We ran r2SCAN+rVV10 on Cu3SbSe4 (I-42m) and found that its calculated band gap is 0.00 eV. Experimentally, it has a band gap of 0.31 eV. When orthorhombic Li2CrO3 (Immm) is calculated with HSE06, the calculated band gap is 1.02 eV. When LaAsO3 (Pm-3m) is calculated with r2SCAN+rVV10, the calculated band gap is 0.00 eV. We ran G0W0 with spin-orbit coupling on trigonal InGaS3 (P-3m1) and found that its calculated band gap is 1.96 eV. Experiment gives InGaS3 (P61) a band gap of 2.73 eV (imaging spectroscopic ellipsometry). When trigonal HgAs2O6 (P-31m) is calculated with G0W0 with spin-orbit coupling, the calculated band gap is 3.06 eV. When rhombohedral Rb4BaSb2 (R-3m) is calculated with HSE06, the calculated band gap is 1.18 eV. When monoclinic ZnSe2O4 (C2) is calculated with r2SCAN+rVV10, the calculated band gap is 1.78 eV. When hexagonal hafnium disulfide (P6_3mc) is calculated with HSE06, the calculated band gap is 1.94 eV. Experiment gives HfS2 (P-3m1) a band gap of 1.96 eV (n-type). When ABW-type LiZnAsO4·H2O is calculated with HSE06, the calculated band gap is 5.36 eV. We ran HSE06+D3 on SiAsH (P21/m) and found that its calculated band gap is 1.64 eV. We ran r2SCAN on hexagonal RbSc(SeO3)2 (P6_3mc) and found that its calculated band gap is 4.72 eV. In experiments on RbSc(SeO3)2 (P63mc), the optical gap is 4.9 eV (298 K, UV-vis diffuse reflectance). We ran HSE06 on monoclinic SrS4O13 (C2/c) and found that its calculated band gap is 6.96 eV. We ran HSE06 on monoclinic Zn3SiAs2Te2 (C2) and found that its calculated band gap is 1.65 eV. When monoclinic Ba3B6O11F2 (P2_1) is calculated with r2SCAN, the calculated band gap is 5.94 eV. When Ba2BeSi3 (P-6m2) is calculated with r2SCAN, the calculated band gap is 0.00 eV. We ran r2SCAN on NaLiSO4 (I-4) and found that its calculated band gap is 6.31 eV. When monoclinic IrSiS (P2_1/c) is calculated with HSE06, the calculated band gap is 1.81 eV. We ran r2SCAN+rVV10 on cubic KAcS2 (Fd-3m) and found that its calculated band gap is 2.98 eV. We ran DD-r2SCANH with spin-orbit coupling on orthorhombic K2AuNbO4 (Amm2) and found that its calculated band gap is 3.37 eV. We ran r2SCAN+rVV10 on orthorhombic mercuric bromide (Pbcn) and found that its calculated band gap is 2.07 eV. In the lab, HgBr2 (Cmc21) shows a band gap of 3.3 eV. We ran HSE06 on B1 cesium hydride and found that its calculated band gap is 3.21 eV. As measured, CsH (Fm-3m) has a band gap of 4.4 eV (at zero pressure). We ran HSE06 on AlO(OH) (Pmn21) and found that its calculated band gap is 7.95 eV. We ran r2SCAN+rVV10 on cubic Ca3BiCl3 (Pm-3m) and found that its calculated band gap is 2.09 eV. We ran HSE06 on orthorhombic barium tetraborate (Pnma) and found that its calculated band gap is 8.44 eV. We ran DD-r2SCANH with spin-orbit coupling on rhombohedral lithium thioantimonite (R3m) and found that its calculated band gap is 3.98 eV. When orthorhombic gold(I) chloride (Cmme) is calculated with HSE06, the calculated band gap is 2.72 eV. When tetragonal RbK3BH4 (P-4m2) is calculated with r2SCAN, the calculated band gap is 0.00 eV. When scheelite lutetium phosphate is calculated with HSE06, the calculated band gap is 7.86 eV. In the lab, LuPO4 (I41/amd) shows a band gap of 8.3 eV. We ran r2SCAN on cubic Na2LiAlH6 (Fm-3m) and found that its calculated band gap is 3.37 eV. When cubic K2CuSbCl6 (Fm-3m) is calculated with HSE06, the calculated band gap is 1.61 eV. We ran HSE06 on monoclinic SnGeF4 (P2/c) and found that its calculated band gap is 4.67 eV. When monoclinic ZrSb2Se5 (C2/m) is calculated with HSE06+D3, the calculated band gap is 0.10 eV.